Compound; Symmetry; Case; measured; Method; Remark; Result
Mo3ReS5Se3; Pm; -; -; DFT-PBE; doubtful: it includes the strain energy of another functional's geometry; formation energy -0.67 eV/atom
ordered Sn0.2Si0.8C; P3m1; under uniaxial strain of -1% in the [0001] direction; -; GFN1-xTB (tight binding); -; volume 11.6 Å³/atom
B2 osmium monosilicide; -; shear strain of +3% between the [110] and [001] directions; -; DFT-PBEsol; -; "mean distance to the nearest neighbour 2.509 Å; shortest distance from Si to its first shell of neighbours 2.509 Å; longest distance from Si to its first shell of neighbours 2.581 Å"
cobalt nickel silicide CoNiSi4; R-3m; under uniaxial strain of -1.6% in the [0001] direction; -; DFT-PBE; -; mean transverse strain 0.388 %
Cu2NiSn; F-43m; at 5 GPa; Cu2NiSn (Fm-3m) at ambient pressure: volume = 13.26 Å³/atom (diffraction); PET-OMat-S (machine-learned potential); -; volume 13.4 Å³/atom
intermetallic AlCu; R-3m; -; -; DFT (LDA); doubtful; mean Fermi velocity 7.774 10⁵ m/s
NbZrTa2O8; P-4m2; -; -; MACE-MPA-0 (machine-learned potential); without LO-TO splitting; highest zone-center phonon 578 cm-1
thorium oxyselenide; P4/nmm; -; -; DFT-PBEsol; -; lowest optical phonon at the zone centre (negative if imaginary) 91.17 cm⁻¹